Computed values

Within r2SCAN+rVV10, La2I2Br (R-3m) is found to have a mean atomic volume of 35.7 A^3/atom.
Ca2AuBi (Cmcm) was studied in DFT (r2SCAN), where its mean atomic volume equals 31.2 A^3/atom.
Within r2SCAN+U, MnCr2O6 (P-31m) is found to have a mean atomic volume of 9.3 A^3/atom.
L12 NbRh3 was studied in DFT (r2SCAN), where its mean atomic volume equals 14.4 A^3/atom. When it is measured, the volume is 14.43 Å³/atom (diffraction).
BaCo4GeO7 (F-43m) was studied in r2SCAN+U, where its mean atomic volume equals 12.0 A^3/atom.
Within DFT (r2SCAN), Yb3Ag4 (R-3) is found to have a mean atomic volume of 23.3 A^3/atom.
Within rev-vdW-DF2, Ti2RhH2 (I4/mmm) is found to have a mean atomic volume of 10.1 A^3/atom.
Within DFT (r2SCAN), sodium hexahydroaluminate (Fm-3m) is found to have a mean atomic volume of 11.3 A^3/atom. When Na3AlH6 (P21/c) is measured, the volume is 10.59 Å³/atom (diffraction).
Li2ZnMo2O5 (Cm) was studied in r2SCAN+U, where its mean atomic volume equals 10.6 A^3/atom.
niobium(III) iodide (Pmmn) was studied in r2SCAN+rVV10, where its mean atomic volume equals 36.0 A^3/atom.
LaMoN3 (R-3c) (NM calculation) was studied in DFT (r2SCAN), where its mean atomic volume equals 12.6 A^3/atom.
HfCo6Ge6 (P6/mmm) was studied in DFT (r2SCAN), where its mean atomic volume equals 12.8 A^3/atom.